CrPS4 [C2/m] / PBEsol+DMFT / theoretical band gap 1.47 eV; vs measured: optical gap 1.4 eV (optical absorption edge)
triclinic Ti2WTa3C6 [P-1, no. 2], neutral vacant carbon site (next to 3 Ta and 3 Ti), supercell of 24 atoms / DFT (r2SCAN) / mean outward shift of the defect site's first shell of neighbours 0.065 Å / largest shift of a host atom 0.095 Å